Computed values

Compound	Symmetry	Case	Method	Remark	Result	observed
Ni2NbSe6	P-3m1, No. 164	-	r²SCAN+rVV10	the magnetic order is undecided	net spin moment 0.0 Bohr magnetons per atom	-
layered LiRhO2	R-3m, No. 166	-	r²SCAN	-	volume 9 A^3/atom	-
La3Mg3Ni2Au	P-62m, No. 189	compare: mixture	PBEsol	-	volume V from the PBE functional revised for solids (PBEsol) 22.31 A^3/atom; E_form at the PBEsol level -0.370 eV atom⁻¹	-
rocksalt yttrium monophosphide	-	(100) facet	r²SCAN+rVV10	-	workfunction 4.1 eV	-
H2N–Si(NH)–Si–PH2 dimers at −1.9% strain	-	-	PBE	-	strain plus steric repulsion energy 1.07 eV per dimer; ionisation potential 3.76 eV	-
AlGe14VO32	Cmmm, No. 65	-	r²SCAN+rVV10	-	net spin moment 0.0 Bohr magnetons per atom	-
Ti4Cd5N3	P63/mmc, No. 194	-	r²SCAN	-	elongation of the equilibrium crystal shape 1; Wulff shape flatness 3.38; area fraction of the dominant facet family in the Wulff shape 65 %; Wulff-averaged surface energy 0.77 J m-2; formation energy of a 5 nm nanoparticle -0.900 eV atom⁻¹	-
WMoO6	P21, No. 4	-	r²SCAN+rVV10	-	enthalpy of formation -2.2 eV atom⁻¹	-
TmPdAl	Pnma, No. 62	-	r²SCAN	-	volume 19 A^3/atom	-
germanium-doped GaAs with a dopant concentration of 2×10¹³ cm⁻³ under an applied strain of +0.52%	-	-	effective-mass theory with HSE06 parameters and dopant level	the next with an even envelope	energy splitting to the next level 20.7 meV	-
C_B(-1,0) C_B(1,1) C_N(-1,-1) C_N(0,0) defect in hBN under (−1, −1)% strain	-	-	r²SCAN Berry phase and orbital centroids	-	Stark dipole Δμ 5.37 D	-
BaSrPt	F-43m, No. 216	-	r²SCAN+rVV10	-	volume 35 A^3/atom	-
dicobalt boride (Co2B)	I4/mcm, No. 140	-	r²SCAN	-	theoretical density 8.28 g/cm^3; signed distance to the hull of all other phases (positive above) 9 meV per atom; cohesive energy Ec 5.40 eV atom⁻¹; Fermi-level density of states 0.41 per eV per atom	density 8.048 g/cm³ (X-ray)
BaSc6Sb4	I4/mmm, No. 139	-	PBE	-	theoretical density 5.03 g/cm^3; cohesive energy Ec 4.15 eV atom⁻¹; Fermi-level density of states 0.87 per eV per atom	-
barium diazide (Ba(N3)2)	P21/m, No. 11	-	r²SCAN	-	net spin moment 0.0 Bohr magnetons per atom	-
PbPtF6	R-3, No. 148	-	optB86b-vdW	-	enthalpy of formation -1.9 eV atom⁻¹	-
PaIr3Be	Pm-3m, No. 221	(210) facet	r²SCAN	-	surface energy γ 1.5 J m-2	-
Zn2(AsO4)(OH)	Pnnm	-	r²SCAN+U, scaled to measurement	-	r²SCAN+U emission energy Eem of Mn²⁺ 1.63 eV	-
Rb2LiAsO4	Cmc21, No. 36	-	r²SCAN	-	theoretical density 3.93 g/cm^3; signed distance to the hull of all other phases (positive above) -8 meV per atom; cohesive energy Ec 4.11 eV atom⁻¹	-
Pb2Bi2O2S3	C2/m, No. 12	-	r²SCAN+rVV10	-	enthalpy of formation -0.9 eV atom⁻¹	-
Li2Cu3Ge	R-3m, No. 166	-	r²SCAN	-	enthalpy of formation -0.2 eV atom⁻¹	-
calcium tin oxide (CaSnO3)	R3c, No. 161	-	r²SCAN+rVV10	-	net spin moment 0.0 Bohr magnetons per atom	-
Rb2RaO2	P-3m1, No. 164	-	r²SCAN+rVV10	-	theoretical density 5.73 g/cm^3; signed distance to the hull of all other phases (positive above) 36 meV per atom; cohesive energy Ec 3.49 eV atom⁻¹	-
SnO containing 10^17 Na atoms/cm³, grown at 300 °C and anion richness 0 (0 = anion-poor, 1 = anion-rich)	-	-	VASP (PBEsol with hybrid band edges)	-	thermal ionisation energy of the acceptor 0.0606 eV	-
Si: silicon with 2 C and 1 O added, and 1 Si removed, structure c982c6	-	-	our DFT code (PBEsol)	-	energy relative to the starting structure -0.45 eV	-
BaRu4B4	P42/n, No. 86	(100) facet	PBE	-	surface energy γ 1.6 J m-2	-
NaBaMgAg	P4/nmm, No. 129	-	r²SCAN	-	volume 34 A^3/atom	-
muriate of potash (KCl)	-	-	r²SCAN+rVV10	-	volume 30 A^3/atom	volume 31.15 Å³/atom (diffraction)
NiO/NiO/Au(100) under 2% compressive strain	-	-	VASP (PBE+U)	-	work function (WF) 4.04 eV; ordering energy (ΔE_ord) 51.0 meV; work of separation 0.306 J m-2	-
TiPdPb	F-43m, No. 216	-	HSE06	-	calculated bandgap energy 0.6 eV	-
Ba4ZnO2N2	I4/mmm	-	HSE06	-	calculated bandgap energy 1.3 eV	-
PbCuI3	R3m, No. 160	-	r²SCAN+rVV10	-	volume 36 A^3/atom	-